First-principles data

formula  space group  case  method  remark  cell volume per atom [Å³ per atom]  measured
Ru₂Pt  P-3m1  at 20 GPa  PBEsol  -  14  -
Ti8FeCo3In4  P1  at 8 GPa  PBEsol  -  15  -
CdZn₆Se₇  R3m  -0.75% biaxial strain in the (0001) plane  Stillinger-Weber (force field)  -  23  -
K₆Fe₂O₅  Cm  +0.8% uniaxial strain along [001]  PBEsol  -  20  -
Ba₂AcLaO₄I₂  Cm  -  HSE06  -  27  -
ordered GaSe₀.₇₅S₀.₂₅  P6₃mc  +1.2% uniaxial strain along [1-100]  MACE-MPA-0+D3(BJ) (machine-learned potential)  -  24  -
SnPbSi4CGe5  R3  -  PBEsol  -  21  -
Cd5Hg2STe6  Cm  -1.2% biaxial strain in the (001) plane  PET-MAD-S 1.6+D3(BJ) (machine-learned potential)  -  33  -
BaIrGeO₆  P312  -  TM  -  15  -
KInP₂S₇  C2  at 1 GPa  r²SCAN  -  24  KInP2S7 (C2) at ambient pressure: volume = 24.74 Å³/atom (diffraction)
C20H14N4  P-1  at 6 GPa  rVV10  -  8  C20H14N4 (P-1) at ambient pressure: volume = 10.10 Å³/atom (150 K, diffraction)
RhCo₃  P-6m2  -  rVV10  -  12  -
FeRu7  Fm-3m  -  PBEsol  -  13  -
C₆H₈Tl₂O₄  P-1  -  r2SCAN+D3(BJ)  -  11  -
Bi2Sb4SeTe8  Cm  +2.4% biaxial strain in the (001) plane  MACE-MPA-0+D3(BJ) (machine-learned potential)  -  32  -
Ag4SnGeS6  Cm  at 8 GPa  PET-OMAD-S (machine-learned potential)  -  19  -
TiPt₂S₅Se  P3m1  +2% biaxial strain in the (0001) plane  rev-vdW-DF2  -  19  -
ZnAg₃  Pm-3m  -  vdW-DF-cx  -  16  -
Sr₂ZnO₂I₂  C2/m  -  r²SCAN  -  25  -
RuIrAg₃Al₅  Cm  -  r²SCAN  -  17  -
SrO₂  Pnma  -  PBEsol  -  17  SrO2 (I4/mmm): volume = 13.76 Å³/atom (diffraction)
Br  C2/m  at 2 GPa  vdW-DF3-opt1  -  28  Br (Cmce) at ambient pressure: volume = 32.57 Å³/atom (123 K, diffraction)
Cs₂NaFeF₆  Fm-3m  -  HSE06  -  17  volume = 16.68 Å³/atom (diffraction)
HgSnBi₂  Fm-3m  -  MACE-MPA-0 (machine-learned potential)  -  29  -
Nb2Ru7Co  P3m1  -  PBEsol  -  14  -
CoAgRu₆  P2/m  -  r²SCAN  doubtful  14  -
ordered Mg₀.₅Hg₀.₅Te  Pmn2₁  -  HSE06  -  35  -
Ba₅Ga₅Ge  P-6m2  -  r²SCAN  -  30  -
HfSe2  P42/nmc  -  PET-OMat-S (machine-learned potential)  -  24  -
AsF₄  P1  -  CHGNet 0.3.0+D3(BJ) (machine-learned potential)  -  15  -
CuGe  Immm  -  MACE-MPA-0 (machine-learned potential)  -  16  -
Ta5C3Sb2  R-3m  -  PBEsol  -  15  -